DFT results

GFN1-xTB (tight binding) predicts that Ga4P2AsSb (Amm2) (+3% uniaxial strain along [100]) has a strain energy E_s of 5.496 meV atom⁻¹ and a uniaxial stress (tension positive) of 2.283 GPa.

DFT (r2SCAN) predicts that HfNW (P31m) (+1.6% biaxial strain in the (11-20) plane) has an out-of-plane strain normal to (11-20) of -1.177 %.

GW (G0W0@PBE) predicts that AlGaInS6Sc (R3) has a theoretical band-gap energy of 2.56 eV.

PET-OMat-S (machine-learned potential) predicts that FeMnNiPt (Pmmm) (+1.5% biaxial strain in the (001) plane) has a volume of 13.1 A^3/atom.

SevenNet-l3i5 (machine-learned potential) predicts that Sn6SiO8 (P63mc) (-0.8% biaxial strain in the (0001) plane) has a strain energy E_s of 0.533 meV atom⁻¹ and an avg. in-plane stress (+ = tension) of -0.580 GPa.

DFT (PBEsol) gives Co3Fe4Pd (Im-3m) a magnetic moment of 2.09 μB/atom.

rigid-ion Morse (force field) gives SrTiGeO5 (P21/c) (+1.2% biaxial strain in the (001) plane) (remark: doubtful) a strain energy E_s of 2.363 meV atom⁻¹ and an avg. in-plane stress (+ = tension) of 2.395 GPa.

DFT (PBE) gives GeN4SnZn2 (Pc) a min. optical phonon freq. at Γ (imag. as negative) of 103.8 cm^-1.

PET-OMat-S+D3(BJ) (machine-learned potential) predicts that Sb2Se2Te (R-3m) (+3% biaxial strain in the (0001) plane) (remark: without LO-TO splitting) has a highest-frequency Γ mode without LO–TO splitting of 168 cm^-1.

DFT (PBE) gives HfSnS4 (Cmmm) (+2% biaxial strain in the (001) plane, other dimensions held) (remark: doubtful) a DOS within ~0.2 eV of E_F of 0.075 states/eV per atom.

DFT (PBEsol) predicts that SiGe7 (P3m1) has a volume of 22.5 A^3/atom.

hybrid DFT (HSE06) gives N8Si5Ti (I-4) (at 9 GPa) a theoretical minimum direct band gap of 4.369 eV.

PET-MAD-S 1.6 (machine-learned potential) predicts that CP2Sr2Y2 (P-6m2) (remark: without LO-TO splitting) has a highest-frequency Γ mode without LO–TO splitting of 416 cm^-1.

DFT (PBEsol) gives Ba2InSbSe5 (Cmc21) (+2.25% uniaxial strain along [001]) a first-shell In bond distance (max.) of 2.670 Å and a mean strain normal to the load axis of -0.746 %.

DFT (r2SCAN) gives BaCaHfO6Zr (Pm) a unit cell dimension a of 5.844 Å, a lattice constant b of 4.126 Å, a c lattice constant of 5.850 Å, a ρ of 6.396 g/cm³, a mean NN distance of 2.151 Å and an angle between the a and c axes of the conventional cell of 91.45 °.

DFT (PBEsol) gives Be3HgS2Te2 (P3m1) a theoretical band-gap energy of 0.60 eV.

AM05 gives B2 MnAu (Pm-3m) (-1.5% biaxial strain in the (111) plane) a DOS within ~0.4 eV of E_F of 0.586 states/eV per atom.

GFN1-xTB (tight binding) predicts that Si7Sn5 (Cm) (+2% biaxial strain in the (001) plane, other dimensions held) has a strain energy E_s of 9.711 meV atom⁻¹ and an avg. in-plane stress (+ = tension) of 2.918 GPa.

PW91 gives galena (PbS) (Fm-3m) a volume of 27.0 A^3/atom. Experimentally, it has a volume of 26.06 Å³/atom (250 K, diffraction).

PBE+SOC predicts that a sheet of Ti3S5Te (remark: doubtful) has a work function of 5.18 eV.

DFT-LDA predicts that Ni2SiO4 (Fd-3m) (spins alternating (001) planes) (remark: doubtful: it includes the strain energy of another functional's geometry) has an energy with respect to the ferromagnetically initialized state of 30.10 meV per Ni atom.

revPBE gives AgIn (P4/mmm) a DOS within ~0.2 eV of E_F of 0.330 states/eV per atom and a mean Fermi velocity ⟨v_F⟩ of 12.03 10⁵ m/s.

PBEsol+U gives CrCuS4Sn (Imma) (+4.5% shear strain between [100] and [001]) a max. atomic spin moment m_s of 3.127 Bohr magnetons.

GW (G0W0@PBE) predicts that Al2PSb (R3m) has a theoretical band-gap energy of 1.10 eV.